First-principles data

Compound & Space group & Case & Functional & Remark & Result & lab value \\
\hline
Li2 Nb1 O6 Ta1 & R3 & - & LDA & - & volume per atom 10 Å3/atom & - \\
As1 Ge1 Pd2 Sr1 & I4mm & - & PBEsol & - & formation enthalpy -0.8 eV per atom & - \\
Mo3 S8 W1 & Imm2 & +0.5% biaxial strain in the (010) plane & PBE+D3(BJ) & - & direction-averaged hole mass m$_h$ (harmonic mean) 0.668 m₀; E(ε) − E(0) 0.658 meV/atom; mean biaxial stress (tension positive) 1.414 GPa & - \\
orthorhombic tridymite (SiO2) & C2221 & -0.75% uniaxial strain along [100] & TPSS & - & calculated direct band gap 5.848 eV & unstrained SiO2 (P42/mnm): optical gap 8.75 eV (single crystal, 290 K, optical absorption threshold) \\
anti-CdI2-type Ti$_2$O & - & +1.5% biaxial strain in the (0001) plane, other dimensions held & GFN1-xTB (tight binding) & - & density of states within about 0.2 eV of the Fermi energy 2.162 states/eV per atom; Fermi-surface average of v$_F$ 0.796 10⁵ m/s; E(ε) − E(0) 7.806 meV/atom; mean biaxial stress (tension positive) 5.168 GPa & - \\
ScTaBi2Cl2 & P2/m & - & PBE+D3(BJ) & - & cell parameter a 6.454 Å; lattice constant b 3.207 Å; cell parameter along the c axis 6.990 Å; crystal density 8.206 g/cc; mean NN distance 2.661 Å; conventional unit-cell parameter β 90.75 ° & - \\
Co3 Pd1 & R$\bar{3}$m & - & MEAM (force field) & - & volume per atom 12 Å3/atom & - \\
Cd1 S2 Zn1 & P$\bar{4}$m2 & -3% biaxial strain in the (001) plane & HSE06 & - & calculated direct band gap 2.104 eV & - \\
S1 Se1 Zn2 & P$\bar{4}$m2 & +1.6% biaxial strain in the (110) plane & Stillinger-Weber (force field) & - & min. optical phonon freq. at Γ (imag. as negative) 137.9 cm-1 & - \\
wurtzite InP & - & - & PBEsol & - & volume per atom 25 Å3/atom & InP (F-43m): volume 25.03 Å³/atom (diffraction) \\
Th1 Zn2 & P6/mmm & +1.2% shear strain between [1-100] and [11-20] & r²SCAN & without LO-TO splitting & highest-frequency Γ mode without LO–TO splitting 194 cm-1 & - \\
Au2 Ga1 Gd2 Sb1 & P$\bar{6}$m2 & - & SevenNet-0 (machine-learned potential) & - & formation enthalpy -0.8 eV per atom & - \\
Co1 O1 Pt1 Se1 & R3m & +1.5% uniaxial strain along [1-100] & r²SCAN & doubtful & density of states within about 0.2 eV of the Fermi energy 0.293 states/eV per atom & - \\
C1 N3 Nb2 Ti2 & Cmmm & - & TPSS & - & density of states within about 0.2 eV of the Fermi energy 0.403 states/eV per atom & - \\
Li1 Na5 Se6 & P$\bar{6}$2m & - & r2SCAN+rVV10 & - & calculated E$_{gap}$ 0.0 eV & - \\
V & Im$\bar{3}$m & - & PBE & - & density of states within about 0.2 eV of the Fermi energy 1.804 states/eV per atom; Fermi-surface average of v$_F$ 3.855 10⁵ m/s; intraband plasma frequency ω$_p$ (isotropic average) 8.009 eV; ρ$_{0λ}$ averaged over transport directions 3.510 10⁻¹⁶ Ω m² & plasma energy 4.9 eV (295 K, Drude fit) \\
Ge1 Ir3 Si2 Ti3 & P$\bar{6}$ & -2% biaxial strain in the (0001) plane & PBEsol & - & density of states within about 0.2 eV of the Fermi energy 0.623 states/eV per atom; E(ε) − E(0) 16.94 meV/atom; mean biaxial stress (tension positive) -9.699 GPa & - \\
rutile GeO$_2$ & P4$_2$/mnm & -1.2% uniaxial strain along [001] & PBEsol & - & average lateral strain 0.437 % & - \\
tetragonal SnTiO$_3$ & - & - & HSEsol & - & calculated E$_{gap}$ 1.9 eV & SnTiO3 (R-3): band gap 1.82 eV (powder, diffuse reflectance) \\
C3 Mo3 Nb1 Si1 & Immm & - & PW91 & - & density of states within about 0.2 eV of the Fermi energy 0.700 states/eV per atom & - \\
CeNi4Cd & F-43m & -1.5% uniaxial strain along [001] & PBE & - & min. optical phonon freq. at Γ (imag. as negative) 106.0 cm-1 & - \\
iron pyrite (FeS$_2$) & - & - & PBE & - & conduction-band effective mass 0.34 m₀ & - \\
La1 O3 Sc1 & P2$_1$/m & - & MACE-MPA-0 (machine-learned potential) & - & min. optical phonon freq. at Γ (imag. as negative) 99.29 cm-1 & - \\
LaZn & Pm-3m & - & SevenNet-0 (machine-learned potential) & without LO-TO splitting & highest-frequency Γ mode without LO–TO splitting 98 cm-1 & - \\
S5 Se2 Te1 Zr4 & Cm & - & optB88-vdW & - & formation enthalpy -1.6 eV per atom & - \\
EuNdCuS3 & Pnma & - & PBE+U & - & cell parameter a 11.12 Å; lattice constant b 4.087 Å; cell parameter along the c axis 11.51 Å & a = 11.044, b = 4.066, c = 11.415 Å (X-ray powder diffraction, on the paper's own axes) \\
Cs2 Mg3 N2 S1 & P6/mmm & - & PET-OMat-S (machine-learned potential) & - & C44 3.32 GPa & - \\
Ca2 F1 Sb1 & P4/mmm & - & RPBE & - & direction-averaged hole mass m$_h$ (harmonic mean) 0.105 m₀; modulus of rigidity (Hill average) 30.27 GPa; E$_{Hill}$ 74.38 GPa; C11 83.25 GPa; C12 42.35 GPa & - \\
Pt2Ge & P63/mmc & - & PBEsol & - & density of states within about 0.2 eV of the Fermi energy 0.687 states/eV per atom & - \\
Se1 Sn2 Te1 & Pmc2$_1$ & - & HSE06 & - & calculated E$_{gap}$ 1.0 eV & - \\
B2 AlRu & - & - & revPBE & - & volume per atom 14 Å3/atom & volume 13.39 Å³/atom (diffraction) \\
D019 Ti3Ga & P63/mmc & -0.75% uniaxial strain along [11-20] & r²SCAN & - & E(ε) − E(0) 0.307 meV/atom; uniaxial normal stress (compression negative) -0.929 GPa & - \\